Calculated properties

When ZnSiBi2 [I-42d, no. 122] is calculated with PBE+D3(BJ) (remark: doubtful), the density of states within about 0.2 eV of the Fermi energy is 0.043 states/eV per atom. We ran RPBE on Tc2Al [I4/mmm, no. 139] (uniaxial [001] strain of -1.5%) and found that its density of states within about 0.2 eV of the Fermi energy is 0.547 states/eV per atom and its mean carrier speed at the Fermi energy is 4.371 10⁵ m/s. When CuAl4 [Ccce, no. 68] is calculated with DFT-r2SCAN, the density of states within about 0.2 eV of the Fermi energy is 0.301 states/eV per atom. When AuInTe2 [P3m1, no. 156] is calculated with DFT-PBEsol, the density of states within about 0.2 eV of the Fermi energy is 0.243 states/eV per atom. When ZrNbN2 [P4/mmm, no. 123] is calculated with SCAN, the density of states within about 0.2 eV of the Fermi energy is 0.420 states/eV per atom and the mean carrier speed at the Fermi energy is 8.833 10⁵ m/s. We ran DFT-PBE on MoAl2 [I4/mmm, no. 139] and found that its density of states within about 0.2 eV of the Fermi energy is 0.942 states/eV per atom and its mean carrier speed at the Fermi energy is 3.022 10⁵ m/s. When HfCo2 [Fd-3m] (at 3 GPa) is calculated with DFT (LDA), the density of states within about 0.2 eV of the Fermi energy is 1.239 states/eV per atom. We ran DFT-PBE on Ge5Si3C2 [R3m, no. 160] (biaxially strained by +1.5% in the (0001) plane) and found that its density of states within about 0.2 eV of the Fermi energy is 0.100 states/eV per atom. When Co2FeCd [Fm-3m] is calculated with DFT-r2SCAN, the density of states within about 0.2 eV of the Fermi energy is 0.967 states/eV per atom, the mean carrier speed at the Fermi energy is 3.115 10⁵ m/s, the spin polarization near the Fermi level is -69.63 % and the largest local magnetic moment (spin contribution) is 3.013 μ_B. When Hf3Zr [Pmm2, no. 25] (P = 1 GPa) is calculated with r2SCAN+SOC, the density of states within about 0.2 eV of the Fermi energy is 0.691 states/eV per atom and the mean carrier speed at the Fermi energy is 3.763 10⁵ m/s. When NdGaO3 (neodymium gallium oxide) [Pm-3m, no. 221] is calculated with revPBE, the density of states within about 0.2 eV of the Fermi energy is 1.462 states/eV per atom, the spin polarization near the Fermi level is 90.56 % and the largest local magnetic moment (spin contribution) is 3.300 μ_B. Experiment gives NdGaO3 (Pnma) an ordered moment of 1.1 μB (for Nd, powder neutron diffraction). We ran DFT-PBEsol on Ti3Fe5 [Im-3m, no. 229] (biaxially strained by -3% in the (001) plane) and found that its density of states within about 0.2 eV of the Fermi energy is 0.676 states/eV per atom, its spin polarization near the Fermi level is 38.46 %, its largest local magnetic moment (spin contribution) is 2.306 μ_B and its average of the two in-plane principal stresses (tension taken as positive) is -11.61 GPa. When NbTiSi2 [Pmmm, no. 47] is calculated with SCAN, the density of states within about 0.2 eV of the Fermi energy is 0.541 states/eV per atom and the mean carrier speed at the Fermi energy is 4.963 10⁵ m/s. When rhombohedral divanadium trioxide is calculated with DFT-PBE (remark: doubtful), the density of states within about 0.2 eV of the Fermi energy is 0.264 states/eV per atom and the spin polarization near the Fermi level is 30.08 %. We ran DFT-PBE on ZrMoN2 [P-6m2, no. 187] and found that its density of states within about 0.2 eV of the Fermi energy is 0.251 states/eV per atom and its mean carrier speed at the Fermi energy is 2.391 10⁵ m/s. When rutile tungsten(IV) oxide is calculated with DFT-PBE, the density of states within about 0.2 eV of the Fermi energy is 0.282 states/eV per atom.